With DFT (PBE), we obtain for B1 MgO (under uniaxial strain of +1.5% in the [110] direction) a volume of 10 Å³/atom. Experimentally, unstrained MgO (Fm-3m) has a volume of 9.34 Å³/atom (diffraction).